{"formula": "TiTaCo", "sg": "No. 70", "xc": "PBE", "formation energy from the elements [eV per atom]": -0.25}
{"formula": "NaLaO2", "sg": "C2/m", "xc": "r2SCAN", "formation energy from the elements [eV per atom]": -2.87}
{"formula": "Mg2Hg2SF6", "sg": "Fd-3m", "xc": "r2SCAN", "formation energy from the elements [eV per atom]": -2.62}
{"formula": "SrMn3O4", "sg": "No. 121", "xc": "r2SCAN+U", "formation energy from the elements [eV per atom]": -2.17}
{"formula": "Ba2BeUO6", "sg": "No. 225", "xc": "r2SCAN+U", "formation energy from the elements [eV per atom]": -3.07}
{"formula": "MgIr2O6", "sg": "No. 12", "xc": "r2SCAN", "formation energy from the elements [eV per atom]": -1.24}
{"formula": "Ba(PF6)2", "sg": "P-421m", "xc": "r2SCAN+rVV10", "formation energy from the elements [eV per atom]": -3.18}
{"formula": "LaCuS2", "sg": "Pa-3", "xc": "r2SCAN", "formation energy from the elements [eV per atom]": -1.59}
{"formula": "Np2AgAu3Ge4", "sg": "No. 115", "xc": "r2SCAN", "formation energy from the elements [eV per atom]": -0.40}
{"formula": "LiOH·2H2O", "sg": "No. 99", "xc": "r2SCAN+D4", "formation energy from the elements [eV per atom]": -1.19}
{"formula": "NaCl-type ThN", "xc": "r2SCAN", "formation energy from the elements [eV per atom]": -1.73, "experiment": "formation enthalpy -90.6 kcal/mol (298 K, derived using literature Th3N4 formation enthalpy and assumed heat capacity change, N2 equilibrium pressure)"}
{"formula": "NaAlSiS4", "sg": "No. 82", "xc": "HSEsol", "formation energy from the elements [eV per atom]": -1.12}
{"formula": "YHSe", "sg": "No. 194", "xc": "HSEsol", "formation energy from the elements [eV per atom]": -1.67}
{"formula": "Gd2IrAu3Ga4", "sg": "P-4m2", "xc": "r2SCAN", "formation energy from the elements [eV per atom]": -0.67}
{"formula": "bridgmanite (MgSiO3)", "xc": "r2SCAN0", "formation energy from the elements [eV per atom]": -2.94, "experiment": "formation enthalpy -3.0056 eV/atom (perovskite, 298 K)"}
{"formula": "GaVF6", "sg": "No. 148", "xc": "r2SCAN+rVV10", "formation energy from the elements [eV per atom]": -3.12}
{"formula": "CsTe2O6", "sg": "No. 166", "xc": "PBE", "formation energy from the elements [eV per atom]": -1.14}
{"formula": "Cr3Ni", "sg": "No. 123", "xc": "r2SCAN", "formation energy from the elements [eV per atom]": 0.09}
{"formula": "Cs2Be3TeS3", "sg": "No. 9", "xc": "r2SCAN+rVV10", "formation energy from the elements [eV per atom]": -1.16}
{"formula": "MgZn(CN2)2", "sg": "No. 12", "xc": "HSE06", "formation energy from the elements [eV per atom]": -0.32}
{"formula": "BaIBr", "sg": "No. 62", "xc": "r2SCAN+rVV10", "formation energy from the elements [eV per atom]": -2.37}
{"formula": "LiHfIr2H6", "sg": "No. 225", "xc": "r2SCAN", "formation energy from the elements [eV per atom]": -0.25}
{"formula": "Li2BaZnAs2", "sg": "No. 12", "case": "nonmagnetic calculation", "xc": "PBE", "formation energy from the elements [eV per atom]": -0.79}
{"formula": "Ca6Ti6GeF40", "sg": "No. 2", "xc": "r2SCAN+U", "formation energy from the elements [eV per atom]": -3.75}
{"formula": "Pb2InTaO6", "sg": "No. 225", "xc": "r2SCAN+rVV10", "formation energy from the elements [eV per atom]": -2.09}
{"formula": "RbNp2O6", "sg": "P21/m", "xc": "r2SCAN", "formation energy from the elements [eV per atom]": -3.00}
{"formula": "KHg4", "sg": "No. 139", "case": "nonmagnetic calculation", "xc": "r2SCAN", "formation energy from the elements [eV per atom]": -0.20, "experiment": "KHg4 (phase not stated): formation enthalpy -21.5 kcal/mol (298 K)"}
{"formula": "ZrBe5", "sg": "No. 191", "xc": "r2SCAN", "formation energy from the elements [eV per atom]": -0.26}
{"formula": "orthorhombic perovskite LaMnO3", "xc": "r2SCAN+U+rVV10", "formation energy from the elements [eV per atom]": -3.03, "experiment": "formation enthalpy -1425 kJ/mol, or -2.954 eV/atom (298.15 K, experimental standard enthalpy)"}
{"formula": "ordered Hf0.5Ti0.5N", "sg": "No. 129", "xc": "r2SCAN", "formation energy from the elements [eV per atom]": -1.89}
{"formula": "Li5CaMgBi3", "sg": "No. 8", "xc": "HSE06", "formation energy from the elements [eV per atom]": -0.64}
{"formula": "NaTiSi2O6", "sg": "No. 15", "xc": "PBE", "formation energy from the elements [eV per atom]": -2.67}